Calculated properties

compound	space group	case	experimental value	functional	result
Pb6Bi3IBr2	C2/m	-	-	DFT-PBEsol	volume 34.2 Å³ per atom
RuB (ruthenium boride)	#187	-	-	PET-OMAD-S (machine-learned potential)	lowest optical phonon at the zone centre (negative if imaginary) 566.2 cm⁻¹
InAl2B2N5	Imm2	-3% uniaxial strain along [001]	-	hybrid DFT (HSE06)	calculated smallest direct gap 3.592 eV; energy relative to the unstrained cell 9.064 meV/atom; uniaxial stress, positive in tension -10.26 GPa
CaLaAg2As2 (calcium lanthanum silver arsenide)	#164	-	-	PET-OMat-S (machine-learned potential)	volume 23.5 Å³ per atom
ZnSe	R3m	+1% biaxial strain in the (0001) plane	unstrained ZnSe (F-43m): band gap = 2.8 eV (0 K)	MS1	calculated smallest direct gap 1.619 eV
InVO4 (indium vanadium oxide)	#216	-	InVO4 (Cmcm): volume = 13.53 Å³/atom (diffraction)	DFT-PBEsol	volume 26.4 Å³ per atom
Sc3SnO (scandium tin oxide)	#221	-	-	HSE12s	calculated band gap 0.00 eV
KTlS (potassium thallium sulfide)	#11	-	-	DFT (r2SCAN)	hole mass (harmonic mean over directions) 0.973 m_e